First-principles data

PET-OMat-S (machine-learned potential) predicts that N₃Ta₂Zr in #190 has an energy of formation of -1.31 eV per atom.

r2SCAN meta-GGA gives Ni₂Si₂V in #139 a net moment of 0.22 μB per atom.

HSE06 hybrid DFT predicts that BaTiV2O8 in P-3m1 (on the lattice of BaHfV2O8) has a calculated band gap of 3.73 eV.

mBJ predicts that Cl₆CsGaPb in #149 has a calculated band gap of 4.84 eV.

HSE06 hybrid DFT predicts that Al₃MnRh₂ in #123 (ε_biax = +1% in the (110) plane) has a net moment of 0.53 μB per atom.

r2SCAN meta-GGA predicts that Ga₂SeSi in #122 (under biaxial strain of +1% in the (100) plane, other dimensions fixed) has a static permittivity of 14.7.

DFT (PBEsol) gives CuLaMgP₂ in #156 (remark: without LO-TO splitting) a top optical phonon of 376 cm⁻¹.

vdW-DF2 gives ordered VSe₀.₇₅S₁.₂₅ in #8 a net moment of 0.33 μB per atom.

r2SCAN+rVV10 predicts that silicon monotelluride in #216 has a volume of 34.2 Å³ per atom.

DFT (PBEsol) gives AgAlBrCl₃ in #1 (at the lattice parameters of AgGaCl₃Br) a lowest optical phonon at the zone centre (negative if imaginary) of 26.52 cm⁻¹, a mean electronic relative permittivity of 2.930 and a long-wavelength refractive index (mean over directions) of 1.712.

DFT-LDA predicts that Be4IrIn in F-43m has a volume of 10.3 Å³ per atom.

r2SCAN meta-GGA gives BaCaZn2Si2 in P-3m1 a volume of 23.8 Å³ per atom.

rVV10 gives SrTe in Pm-3m (on the lattice of BaTe) (remark: without LO-TO splitting) a top optical phonon of 37 cm⁻¹.

r2SCAN meta-GGA gives β-yttrium pyrosilicate in #12 (under biaxial strain of +1.5% in the (100) plane, other dimensions fixed) an energy relative to the unstrained cell of 5.529 meV/atom and a mean in-plane stress, positive in tension of 4.425 GPa.

MACE-MPA-0 (machine-learned potential) gives antiperovskite OSnSr₃ in #221 (ε_biax = -2.4% in the (001) plane) (remark: without LO-TO splitting) a top optical phonon of 255 cm⁻¹.

HSE06 hybrid DFT predicts that CaPtSi2 in P63/mmc (on the lattice of CaNiSi2) has a calculated band gap of 0.00 eV.

HISS predicts that Ba₄PdPtSr₆ in #12 has a calculated band gap of 0.00 eV.

HSE06 hybrid DFT predicts that Mg₂Pd₃Zn in #123 has an elastic constant C33 of 143.8 GPa, an elastic constant C44 of 64.05 GPa, a Poisson's ratio (Hill average) of 0.308, a longitudinal speed of sound in a polycrystal of 4.724 km/s, a transverse speed of sound in a polycrystal of 2.488 km/s and an elastic Debye temperature of 334.2 K.

DFT (PBEsol) predicts that Al₃Rh in #223 has an energy of formation of -0.59 eV per atom.

r2SCANh predicts that ordered Sn₀.₅Ge₀.₅Se₂ in #5 has a calculated smallest direct gap of 2.462 eV.

PET-OMAD-S (machine-learned potential) gives Br₃Cs₂IPb in #107 an energy of formation of -1.48 eV per atom.

r2SCAN meta-GGA gives F₆GeLiRb in #149 (+1.2% shear deformation between [0001] and [1-100]) an energy relative to the unstrained cell of 0.108 meV/atom and a shear stress of 0.186 GPa.

r2SCAN meta-GGA gives NbW5V2 in I4/mmm a volume of 15.4 Å³ per atom.

HISS gives Be₂Hg₅Te₇ in #160 a calculated band gap of 0.63 eV.

HSE06 hybrid DFT gives γ-molybdenum monocarbide in #187 (ε_biax = -1% in the (0001) plane) a calculated band gap of 0.00 eV. In experiments on unstrained MoC (NaCl type, Fm-3m), the band gap is 0 eV (a metal, no gap).

DD-PBE0 gives tetragonal zircon BVO a calculated band gap of 3.82 eV.

PET-OMat-S (machine-learned potential) predicts that CoPdNi4 in Cmmm (+1.5% biaxial strain in the (001) plane) has a volume of 11.7 Å³ per atom.

HISS gives CGe₂SiSn₄ in #38 a lowest optical phonon at the zone centre (negative if imaginary) of 52.11 cm⁻¹.

DFT (PBEsol) gives Al₂In₃Zr₃ in #189 an energy of formation of -0.36 eV per atom.

DFT (PBEsol) gives pyrite palladium diselenide (at 8 GPa) (remark: without LO-TO splitting) a top optical phonon of 224 cm⁻¹. Experiment gives PdSe2 (orthorhombic puckered pentagonal layered, Pbca) at ambient pressure a highest zone-centre phonon of 271.5 cm⁻¹ (300 K, Raman).

PET-OMat-S (machine-learned potential) predicts that Ga3VO7 in R3m (-1% biaxial strain in the (11-20) plane) has an energy relative to the unstrained cell of 1.529 meV/atom and a mean in-plane stress, positive in tension of -1.972 GPa.

WC predicts that LuMg₂NbO₆ in #146 (remark: doubtful) has a hole mass (harmonic mean over directions) of 1.880 m_e.